Calculated properties

When rhombohedral AsGe2Si (R-3m) is calculated with r2SCAN+D4, the density is 4.58 g/cc and the signed distance to the hull of all other phases (positive above) is 58 meV/atom.

We ran DFT (r2SCAN) on the (100) surface of monoclinic As2Sc5Te4 (P2/m) and found that its surface formation energy is 0.68 J/m^2.

When Zr2CoNiGeSb (P21/m) is calculated with r2SCAN, with independent particles, the film k at 365 nm is 2.22 and the 365 nm refractive index (RI) of the film is 2.90.

We ran r2SCAN+rVV10 on Mg2TaN2 (P-3m1) and found that its magnetic moment is 0.00 μB per atom.

We ran QSGW with the vertex on orthorhombic Ca2Ga2O5 (Ima2) and found that its fundamental gap from vertex-corrected quasiparticle self-consistent GW is 6.02 eV and its E_g^dir (QSGW + vertex) is 6.02 eV.

When monoclinic CdInRbSe3 (C2/c) is calculated with r2SCAN+rVV10, the incompressibility is 30 GPa.

In the lab, Ag2CdSnS4 (orthorhombic) shows a density of 4.9521 g/cm³ (X-ray density). When Ag2CdSnS4 (Pc) is calculated with DFT (r2SCAN), the density is 4.84 g/cc, the signed distance to the hull of all other phases (positive above) is -11 meV/atom and the cohesive energy is 3.20 eV/atom.

In the lab, Cl4HgK2 (Pnma) shows a volume of 30.60 Å³/atom (diffraction). When orthorhombic Cl4HgK2 (Cmmm) is calculated with r2SCAN+rVV10, the volume is 32.5 Å³/atom.

We ran r2SCAN+U on orthorhombic Ba2CuO6Te (Cmc2_1) and found that its incompressibility is 94 GPa.

We ran r2SCAN+D4 on trigonal C3Cl2Nb4 (P-3m1) and found that its magnetic moment is 0.00 μB per atom.

We ran DFT (r2SCAN) on trigonal Mg2Sb2Sr (P-3m1) and found that its rigidity modulus is 29 GPa and its elastic modulus is 71 GPa.

We ran r2SCAN+U on Ni(ClO4)Cl (C2/c) and found that its volume is 14.5 Å³/atom.

When trigonal Cd6KScTe8 (P-3m1) is calculated with DD-r2SCANH with spin-orbit coupling, the computed energy band gap is 1.79 eV.

When orthorhombic BrO2Ta (Cmcm) is calculated with DFT (r2SCAN), the magnetic moment is 0.00 μB per atom.

As measured, Al2O3 (corundum, R-3c) has a highest zone-centre phonon of 751 cm⁻¹ (ceramic, Raman backscattering). We ran DFT (r2SCAN) on orthorhombic Al2O3 (Pnnm) (remark: without LO-TO splitting) and found that its ω_max(Γ) is 968 cm⁻¹.

We ran r2SCAN+DMFT at 600 K with no U on the anions and a fixed double counting on TiNbO4 (I41md) (double counting: fixed, bands: r2scan, kelvin: 600, wavelength: 5000) and found that its paramagnetic gap from the DMFT optics calculation is 0.0 eV, its DMFT reflectance at 5000 nm is 92 %, its absorption coefficient at a wavelength of 5000 nm from dynamical mean-field theory is 30.4 per μm, its optical spectral weight ratio SW_DMFT/SW_band (0.5 eV cutoff) is 80 %, its solar absorptivity of the planar metal surface from dynamical mean-field theory is 69 % and its DMFT-calculated visible light transmission (VLT) through a 10 nm metal layer is 92 %.

When the (001) surface of MgNi3O7 (P-1) (no spin) is calculated with DFT (r2SCAN), the surface formation energy is 0.47 J/m^2.

When monoclinic O5PtY2 (C2/m) is calculated with DFT (PBEsol), the density is 7.00 g/cc and the signed distance to the hull of all other phases (positive above) is 78 meV/atom.

When tetragonal BaBiHMg (P4/nmm) is calculated with DFT (r2SCAN), the volume is 26.7 Å³/atom.

In the lab, Fe2O3 (R-3c) shows a band gap of 2.2 eV (α, pure). When alpha-Fe2O3 (R-3c) is calculated with r2SCAN+U, the computed energy band gap is 2.44 eV.

When Zn2GaSbO6 (R3) (temperature: 300, bands: hse06, carriers: electrons, doping: 19) is calculated with strained cells' levels (r2SCAN, without spin-orbit coupling), the electron DP constant is 9.0 eV.

When trigonal AgIn5Pt4 (P3m1) is calculated with r2SCAN, with independent particles, the film k at 193 nm is 1.73, the 193 nm refractive index (RI) of the film is 1.57 and the absorber thickness for OD = 3 at λ = 193 nm is 63 nm.

When CaTa2O6 (P-31m) (gap: HSE06, wavelength: 589, thickness: 500) is calculated with r2SCAN with independent particles and HSE06's gap, at long wavelengths, the static refractive index in the independent-particle approximation is 1.98 and the independent-particle birefringence Δn in the long-wavelength limit is 0.135.

We ran DFT (PBEsol) on tetragonal Ga2HfZn (P4/mmm) and found that its electron-phonon resistivity ρ_e-ph at 300 K in the lowest-resistivity direction (SOC included) is 8.02 μΩ cm, its maximum-to-minimum directional resistivity ratio including the spin-orbit interaction is 1.13, its Ziman electron-phonon resistivity at 77 K with SOC is 1.43 μΩ cm, its temperature coefficient of resistivity (TCR) due to electron-phonon scattering at 300 K, including spin-orbit interaction is 0.357 % per K, its τ_Drude (300 K, SOC) is 14.6 fs and its ħω_p (PBEsol+SOC) is 6.21 eV.

We ran r2SCAN with the gap of HSE06, with independent particles on Lu2In2Te3Se (R3m) and found that its film k at 365 nm is 2.19 and its 365 nm refractive index (RI) of the film is 4.24.

We ran r2SCAN with the gap of HSE06, with independent particles on VMoO5F (Pc) (gap: HSE06, wavelength: 248, period: 100, width: 30, height: 150) and found that its 248 nm refractive index (RI) of the film is 3.01 and its film k at 248 nm is 1.27.

We ran the Bethe-Salpeter equation (on r2SCAN's bands) on rhombohedral BiCl6Lu (R-3) and found that its BSE binding energy of the lowest singlet exciton is 0.823 eV, its first bright exciton energy above S_1 is 0.000 meV, its splitting between the lowest singlet and the first non-dark singlet is 0.000 meV, its total oscillator strength of the first bright excitonic transition is 4.22 per nm³, its oscillator strength of the first bright exciton along its strongest polarization direction is 6.3 per nm³ and its singlet–triplet energy gap ΔE_ST is 561.4 meV.

When the (116) surface of tetragonal BeCP2 (I-42d) is calculated with r2SCAN+rVV10 (remark: may be polar), the surface formation energy is 1.37 J/m^2.

When cubic F6KTi2 (Fm-3m) is calculated with r2SCAN, from the optical spectrum, the free-carrier plasma frequency ω_p is 2.16 eV.

We ran DFT (r2SCAN) on the (10-10) surface of hexagonal BaNPSr2 (P6_3/mmc) and found that its ionization potential is 2.31 eV.

We ran r2SCAN+rVV10 on CaSb2S4 (Pnma) and found that its formation energy per atom is -0.90 eV/atom.

When tetragonal MgNiO2 (P4/mmm) is calculated with r2SCAN+U, at 300 K with vibrations, the vibrationally corrected r²SCAN+U equilibrium volume at 300 K is 9.31 Å³/atom.